Computed values

Boltzmann equation in PET-MAD, on a structure that the potential relaxed and DFT didn't run on NaLiAg6Ni2Pd2O12 in R3, temperature: 300 finished: mean lattice thermal conductivity at 300 K by the Boltzmann equation in a learned potential = 8.53 W/(m K), lattice thermal conductivity in its best direction at 300 K by the Boltzmann equation in a learned potential = 9.86 W/(m K), lattice thermal conductivity in its worst direction at 300 K by the Boltzmann equation in a learned potential = 7.86 W/(m K), ratio of the best direction's lattice thermal conductivity to the worst's at 300 K by the Boltzmann equation in a learned potential = 1.25, mean lattice thermal conductivity with one isotope of each element at 300 K by the Boltzmann equation in a learned potential = 8.74 W/(m K), mean width of the phonons, as a share of their frequency, at 300 K by the Boltzmann equation in a learned potential = 1.21 %
GGA-PBEsol run on Ni3ZnAlGe5(100) slab in No. 71, no spin finished: work function = 4.62 eV
r2SCAN, at 300 K with vibrations run on HfZrNbAl in No. 38 finished: volume at 300 K with vibrations by r2SCAN = 19.70 Å³ per atom
r2SCAN+D4 run on Sb2OTe2 in No. 166 finished: volume = 26.4 Å³/atom
r2SCAN+rVV10 run on Ca2LaY5Te8 in No. 123 finished: bulk modulus = 61 GPa
G0W0@PBEsol run on Pt2Ag4Zn in No. 139, start: PBEsol finished: lifetime of electrons at 2 eV by G0W0 from PBEsol = 11.2 fs, inelastic mean free path of electrons at 2 eV by G0W0 from PBEsol = 13.0 nm, lifetime of holes at 2 eV by G0W0 from PBEsol = 6.0 fs, inelastic mean free path of holes at 2 eV by G0W0 from PBEsol = 1.7 nm, inelastic mean free path of electrons at 5 eV by G0W0 from PBEsol = 3.1 nm
r²SCAN run on 2H-GeC, temperature: 300 finished: lattice thermal conductivity along c at 300 K by the Boltzmann equation in r2SCAN = 230.22 W/(m K)
r2SCAN+rVV10 run on LiSnBi2Sb in R-3m finished: density = 7.40 g/cm³, energy above competing phases = 24 meV/atom, cohesive energy = 2.77 eV/atom, states at Fermi level = 0.063 per eV per atom
r2SCAN+U run on NiPtO3 in Pna21 finished: density = 9.93 g/cm³, energy above competing phases = 31 meV/atom
r²SCAN run on Cd4Se3S in No. 215 finished: shear modulus = 16 GPa, Young's modulus = 43 GPa
HSE06+D3 run on BaS2 in P63/mmc finished: theoretical band gap = 3.11 eV [measured: BaS2 (C2/c): band gap = 2.7 eV (film, 295 K, optical transmission)]
r²SCAN run on K2NiF4-type Ba2RuO4 in I4/mmm finished: formation energy = -2.30 eV/atom